Compound	Space group	Case	measured	Functional	Remark	Result
GaAl$_{5}$P$_{6}$	Cm, no. 8	+1% biaxial strain in the (100) plane	-	DFT-LDA	-	m$_{h}$* (harmonic average over directions) 0.327 m_0
CrAlO$_{2}$Cl$_{2}$	Pmm2, no. 25	+1.5% uniaxial strain along [010]	-	SCAN	doubtful	m$_{h}$* (harmonic average over directions) 1.308 m_0
ZrO$_{2}$ (zirconium dioxide)	Pbcn, no. 60	-	-	DFT (PBE)	-	m$_{h}$* (harmonic average over directions) 2.496 m_0
Zr2S3Se	P3m1	-	-	rev-vdW-DF2	-	m$_{h}$* (harmonic average over directions) 0.305 m_0
ordered HfSn$_{0.5}$Ge$_{0.5}$O$_{4}$	Cm, no. 8	-	-	PBEsol+U	doubtful	m$_{h}$* (harmonic average over directions) 5.001 m_0
CSiO4	P-6m2	-	-	r2SCAN meta-GGA	doubtful	m$_{h}$* (harmonic average over directions) 1.897 m_0
Li$_{2}$AgAlN$_{2}$	Pmn2$_{1}$, no. 31	at 12 GPa	-	DFT (PBE)	doubtful: the gap is so narrow that the bands may be inverted	m$_{h}$* (harmonic average over directions) 1.510 m_0
RbOH (rubidium hydroxide)	Cmcm, no. 63	-	-	DFT-LDA	-	m$_{h}$* (harmonic average over directions) 1.587 m_0
Na2GaAlO4	P-3m1	-	-	DFT (PBEsol)	-	m$_{h}$* (harmonic average over directions) 1.282 m_0
Li5SbO5	C2/m	+3% uniaxial strain along [001]	-	DFT (PBEsol)	doubtful	m$_{h}$* (harmonic average over directions) 2.073 m_0
Sn$_{3}$PtS$_{7}$Se	R3m, no. 160	-	-	DFT (PBEsol)	-	m$_{h}$* (harmonic average over directions) 0.867 m_0; Hill shear modulus 27.55 GPa; E$_{Hill}$ 67.80 GPa; elastic stiffness constant C$_{11}$ 74.48 GPa; elastic stiffness constant C$_{12}$ 21.12 GPa
KCdLuH6	P3m1	-	-	r2SCAN meta-GGA	-	m$_{h}$* (harmonic average over directions) 0.400 m_0
SnS$_{2}$ (tin(IV) sulfide)	Fd$\bar{3}$m, no. 227	-0.8% uniaxial strain along [111]	-	DFT (PBE)	-	m$_{h}$* (harmonic average over directions) 0.779 m_0
rhombohedral cesium germanium triiodide	-	-	-	DFT (PBE)	-	m$_{h}$* (harmonic average over directions) 0.180 m_0
NaH$_{2}$PO$_{3}$Te	Cm, no. 8	-	-	DFT (PBEsol)	doubtful	m$_{h}$* (harmonic average over directions) 1.110 m_0
Cd$_{3}$Sc$_{2}$SiO$_{8}$	Cm, no. 8	on the lattice of Cd3Ga2SiO8	-	r2SCAN meta-GGA	-	m$_{h}$* (harmonic average over directions) 1.346 m_0
ordered Sn$_{0.5}$Ge$_{0.5}$O$_{2}$	Pnc2, no. 30	-1.5% biaxial strain in the (001) plane	-	r2SCAN meta-GGA	doubtful	m$_{h}$* (harmonic average over directions) 2.391 m_0
Na$_{2}$CdSnTe$_{4}$	I$\bar{4}$2m, no. 121	-	-	DFT (PBEsol)	doubtful: the gap is so narrow that the bands may be inverted	m$_{h}$* (harmonic average over directions) 0.472 m_0
Bi$_{2}$O$_{2}$Se (bismuth oxyselenide)	I4/mmm, no. 139	at 1.5 GPa	Bi2O2Se (I4/mmm) at ambient pressure: hole mass = 2.41 m_e (single crystal, longitudinal, ARPES)	DFT (PBEsol)	-	m$_{h}$* (harmonic average over directions) 0.478 m_0
ordered W$_{0.25}$Mo$_{0.75}$Se$_{2}$	Pmm2, no. 25	+0.75% biaxial strain in the (010) plane	-	optB88-vdW	-	m$_{h}$* (harmonic average over directions) 0.924 m_0; strain energy 1.529 meV per atom; average in-plane stress (σ$_{xx}$ + σ$_{yy}$)/2 (tensile > 0) 1.506 GPa
La$_{3}$LuO$_{6}$	Cm, no. 8	-	-	DFT-LDA	doubtful	m$_{h}$* (harmonic average over directions) 2.720 m_0
SnPt$_{2}$S$_{2}$Te$_{3}$Se	-	sheet, -2.4% uniaxial strain along a shortest lattice vector	-	r2SCAN meta-GGA	-	m$_{h}$* (harmonic average over directions) 0.576 m_0; strain energy 5.454 meV per atom; uniaxial membrane stress (negative in compression) -1.708 N/m
LiCu$_{3}$Al$_{4}$O$_{8}$	C2, no. 5	-	-	DFT (PBEsol)	doubtful	m$_{h}$* (harmonic average over directions) 6.538 m_0
LuAgS$_{2}$	I4$_{1}$/amd, no. 141	+0.8% biaxial strain in the (100) plane	-	DFT (PBEsol)	-	m$_{h}$* (harmonic average over directions) 0.471 m_0; strain energy 0.949 meV per atom; average in-plane stress (σ$_{xx}$ + σ$_{yy}$)/2 (tensile > 0) 0.884 GPa